## CrMn2Ni in Fm-3m
DFT-r2SCAN results
remark: doubtful: the run may have ended in a false, metastable or unconverged electronic or spin state
volume: 14.0 Å3/atom

## Rh4Cu in R-3m
PET-OMAD-S (machine-learned potential) results
volume: 13.1 Å3/atom

## Al1 Na1 P2 Se6 in C2, no. 5
r²SCAN+D3(BJ) results
volume: 24.1 Å3/atom

## As1 Bi1 Ca2 Cd1 in Cmc2₁, no. 36
DFT-PBEsol results
volume: 27.6 Å3/atom

## Ti4CoAl3 in Cm
DFT-HSE06 results
volume: 15.3 Å3/atom

## As1 Cd1 In1 S1 in R3m, no. 160
DFT-r2SCAN results
volume: 27.0 Å3/atom

## Al2 As3 B2 P1 in P1, no. 1
PET-MAD-S 1.6 (machine-learned potential) results
volume: 17.6 Å3/atom

## ordered LiBSe₀.₅S₁.₅ in C2, no. 5
MACE-MPA-0 (machine-learned potential) results
volume: 15.6 Å3/atom

## Fe₂Pd₈Al intermetallic in C2/m, no. 12
EAM (force field) results
volume: 14.3 Å3/atom

## NiSb2 in Pa-3
SevenNet-0 (machine-learned potential) results
volume: 21.0 Å3/atom
observed: NiSb2 (Pnnm): volume = 20.95 Å³/atom (diffraction)

## ordered ScZr₀.₅Ti₀.₅Co₂ in P4/mmm, no. 123
SevenNet-0 (machine-learned potential) results
volume: 15.1 Å3/atom

## NbMoW₂ intermetallic in Imm2, no. 44
DFT-PBEsol results
volume: 16.0 Å3/atom